Simulation summary

InSc<sub>5</sub>Al<sub>2</sub>N<sub>8</sub> (I-4m2)
functional: PET-OMat-S (machine-learned potential)
mean atomic volume: 13.7 A^3/atom

rutile VO2 (P42/mnm), -2.4% biaxial strain in the (110) plane
functional: DFT (PBEsol)
remark: doubtful
strain energy E<sub>s</sub>: 22.72 meV atom⁻¹

ThOs<sub>2</sub>Ge<sub>2</sub> (I4/mmm)
functional: DFT (PBEsol)
formation enthalpy: -0.45 eV/atom

HfZrTi<sub>2</sub>Si<sub>4</sub> (Pm), -0.5% biaxial strain in the (001) plane
functional: PET-OMat-S (machine-learned potential)
strain energy E<sub>s</sub>: 0.678 meV atom⁻¹
mean in-plane stress (negative in compression): -1.341 GPa

Zr4WC5 (R-3m)
functional: MACE-MPA-0 (machine-learned potential)
mean atomic volume: 12.6 A^3/atom

NbTaTi<sub>2</sub>Si<sub>4</sub> (Pmm2)
functional: DFT (PBEsol)
formation enthalpy: -0.49 eV/atom

Ge<sub>3</sub>Si (P3m1), -1% uniaxial strain along [0001]
functional: DFT (PBEsol)
lowest optical-branch frequency at the BZ center (negative for an imaginary mode): 50.72 cm^-1

CuO (copper(II) oxide) (P4<sub>2</sub>/mmc)
functional: DFT (PBEsol)
unit cell dimension a: 2.905 Å
unit cell dimension c: 5.125 Å
D<sub>calc</sub>: 6.107 g/cc
average distance from each atom to its closest neighbor: 1.937 Å
shortest O–neighbor distance in the first coordination shell: 1.937 Å
d<sub>max</sub> from O to its first coordination shell: 1.937 Å
observed: CuO (monoclinic, C2/c): density 6.4 g/cm³ (298 K)

BaTi<sub>2</sub>HfO<sub>6</sub> (P4/mmm)
functional: DFT (r2SCAN)
remark: doubtful: it includes the strain energy of another functional's geometry
formation enthalpy: -2.99 eV/atom

pyrite-type platinum diantimonide
functional: DFT (r2SCAN)
formation enthalpy: -0.53 eV/atom
observed: formation enthalpy -161 kJ/mol, or -0.556 eV per atom (at 298 K, by direct synthesis calorimetry)

SiGe (P3m1), +0.8% biaxial strain in the (0001) plane
functional: PET-OMAD-S (machine-learned potential)
remark: without LO-TO splitting
highest-frequency Γ mode without LO–TO splitting: 467 cm^-1
observed: Si0.5Ge0.5 (diamond-type random alloy, Fd-3m): highest zone-centre phonon 490 cm⁻¹ (film, 300 K, Raman scattering)

Ca<sub>3</sub>MgCrO<sub>6</sub> (C2/c)
functional: PBE+U
mean atomic volume: 12.0 A^3/atom

Ni3SnPbS2 (R-3m), +2% biaxial strain in the (0001) plane
functional: DFT (r2SCAN)
mean atomic volume: 17.3 A^3/atom

SnSiGe<sub>2</sub> (P-4m2), +3.6% uniaxial strain along [001]
functional: GFN1-xTB (tight binding)
strain energy E<sub>s</sub>: 5.904 meV atom⁻¹
σ<sub>uniaxial</sub> (tensile > 0): 2.131 GPa

SrAl<sub>2</sub>HfO<sub>6</sub> (R32)
functional: DFT (r2SCAN)
mean atomic volume: 10.2 A^3/atom

K<sub>2</sub>CuAsCl<sub>6</sub> (Fm-3m)
functional: DFT (PBEsol)
lowest optical-branch frequency at the BZ center (negative for an imaginary mode): -43.98 cm^-1